First-principles data

| Crystal | Symmetry | Case | Theory | Remark | Volume [Å^3/atom] | lab value |
|---|---|---|---|---|---|---|
| Re₂Se₃Te | P-6m2, #187 | - | rev-vdW-DF2 | - | 22 | - |
| ZrAgZn6 | P4/mmm | - | PBEsol | - | 15 | - |
| Ti₂CuAl₂ | R3m, #160 | - | EAM (force field) | - | 16 | - |
| Sc₃Ni | Cmcm, #63 | - | r2SCAN | - | 21 | - |
| LaYbH₂O₄ | Pm, #6 | (100) in-plane biaxial strain of -2.4% | r2SCAN | - | 11 | - |
| BaLaMn₂S₅ | P4/mmm, #123 | (001) in-plane biaxial strain of +1.5% | LDA | - | 20 | - |
| Ru3Ga2B2 | Cmmm | - | TM | - | 11 | - |
| CH₄N₂O | P2₁/c, #14 | - | HSE06+D3 | - | 9 | - |
| Sc₂IrCo | P4/mmm, #123 | ordered P4/mmm structure with 33% unlike-atom pairs | PET-OMat-S (machine-learned potential) | - | 16 | - |
| Zr₄PtCu | I422, #97 | - | MACE-MPA-0 (machine-learned potential) | - | 20 | - |
| WTlCl₆ | F-43m, #216 | - | PBEsol | - | 28 | - |
| Tl₂Cu₂STe | Amm2, #38 | - | PET-OMAD-S (machine-learned potential) | - | 26 | - |
| Rb₂UF₆ | P-62m, #189 | - | LDA+U | - | 16 | Rb2UF6 (Cmcm): volume 17.70 Å³/atom (diffraction) |
| TiSiGe | P2/c | -4.5% biaxial strain in the (010) plane | r2SCAN | - | 14 | - |
| TaV₇ | I4/mmm, #139 | - | r2SCAN | - | 14 | - |
| WCl₆ | P-31m, #162 | - | r2SCAN+D3(BJ) | - | 25 | WCl6 (R-3): volume 25.50 Å³/atom (diffraction) |
| Rb₂InGaAs₂O | Cm, #8 | 2 GPa | HSE06 | - | 25 | - |
| Mg3Y2CuAu | Amm2 | - | HSE06 | - | 23 | - |
| InGa₄PAs₄ | R3m, #160 | - | r2SCAN | - | 23 | - |
| TiNi₂Zn | P4/mmm, #123 | - | r2SCAN | - | 12 | - |
| In₂Al₄P₅Sb | P3m1, #156 | (10-10) in-plane biaxial strain of +1% | PET-MAD-S 1.6 (machine-learned potential) | - | 24 | - |
| AgTlGeF₆ | F-43m, #216 | - | PET-MAD-S 1.6 (machine-learned potential) | - | 17 | - |
| Ru₂Pt | P-3m1, #164 | 20 GPa | PET-OMat-S (machine-learned potential) | - | 14 | - |
| Ba2FePbO6 | Fm-3m | at 6 GPa | PBEsol | not the ground state | 13 | - |